First-principles data

| Formula | Symmetry | Case | Functional | Remark | ω$_{max}$(Γ) [cm⁻¹] | observed |
|---|---|---|---|---|---|---|
| tetragonal rutile SnO$_2$ | - | at 4.5 GPa | DFT-PBEsol | without LO-TO splitting | 761 | SnO2 (rutile, P42/mnm) at ambient pressure: highest zone-centre phonon = 776 cm⁻¹ (single crystal, B2g, Raman) |
| ZnO | #156 | - | CHGNet 0.3.0+D3(BJ) (machine-learned potential) | without LO-TO splitting | 498 | ZnO (P63mc): highest zone-centre phonon = 552 cm⁻¹ (the silent B1 mode, at 10 K, by inelastic neutron scattering, on a single crystal) |
| Ag$_2$CdSnS$_4$ | #6 | +4.5% uniaxial strain along [100], other dimensions held | DFT-PBEsol | without LO-TO splitting | 324 | - |
| PbO | #62 | - | rVV10 | without LO-TO splitting | 470 | - |
| LuZrSbO$_6$ | #149 | - | DFT-r2SCAN | without LO-TO splitting | 669 | - |
| Y$_3$GaAl$_2$N$_6$ | #156 | - | DFT-HSE06 | without LO-TO splitting | 815 | - |
| CaInSiH | #156 | on the lattice of CaInGeH | DFT-PBEsol | without LO-TO splitting | 1098 | - |
| C$_5$N$_4$ | #161 | - | rVV10 | without LO-TO splitting | 2284 | - |
| Gd$_2$AsO$_2$ | #139 | - | DFT-r2SCAN | without LO-TO splitting | 539 | - |
| LiInSSe | #24 | -3% uniaxial strain along [100] | DFT-PBEsol | without LO-TO splitting | 375 | - |
| Pb$_2$SSe | #141 | at 2 GPa | DFT-HSE06 | without LO-TO splitting | 185 | - |
| InAlP$_2$ | #115 | at 2 GPa | SevenNet-0 (machine-learned potential) | without LO-TO splitting | 399 | - |
| NiNb2O6 | C2/m | - | CHGNet 0.3.0 (machine-learned potential) | without LO-TO splitting | 802 | NiNb2O6 (columbite, orthorhombic, Pbcn): highest zone-centre phonon = 882 cm⁻¹ (powder, 300 K, micro-Raman) |
| RhCuTe$_4$ | #10 | - | DFT-HSE06 | without LO-TO splitting | 232 | - |
| ThOsH$_6$ | #166 | +1% biaxial strain in the (10-10) plane | DFT-PBEsol | without LO-TO splitting | 2042 | - |
| Cu$_3$WAs$_2$ | #115 | on the lattice of CrCu3As2 | PET-OMat-S (machine-learned potential) | without LO-TO splitting | 274 | - |
| BiAlF$_6$ | #148 | at 4 GPa | PBEsol+D3 | without LO-TO splitting | 592 | - |
| 27R-SiC | #160 | +3% uniaxial strain along [1-100], other dimensions held | MEAM (force field) | without LO-TO splitting | 1178 | unstrained SiC (3C (zinc blende), F-43m): highest zone-centre phonon = 797.5 cm⁻¹ (292 K, FTIR reflectance) |
| delafossite PdCoO2 | R-3m | +2.4% biaxial strain in the (0001) plane, other dimensions held | DFT-HSE06 | without LO-TO splitting | 721 | unstrained PdCoO2 (delafossite, R-3m): highest zone-centre phonon = 730 cm⁻¹ (single crystal) |
| Pd$_7$Ga | #225 | - | SOGGA | without LO-TO splitting | 255 | - |
| TiO$_2$ | #59 | - | DFT-r2SCAN | without LO-TO splitting | 714 | TiO2 (rutile, P42/mnm): highest zone-centre phonon = 24.78 THz (B2g mode, Raman scattering) |
| Na$_2$CdSTe | #156 | +3.38% shear strain between [1-100] and [0001] | DFT-r2SCAN | without LO-TO splitting | 254 | - |
| Ba3MgN2O | P4/mmm | - | SevenNet-0 (machine-learned potential) | without LO-TO splitting | 627 | - |
| Mg$_3$BN$_3$ | #123 | - | DFT-r2SCAN | without LO-TO splitting | 1777 | - |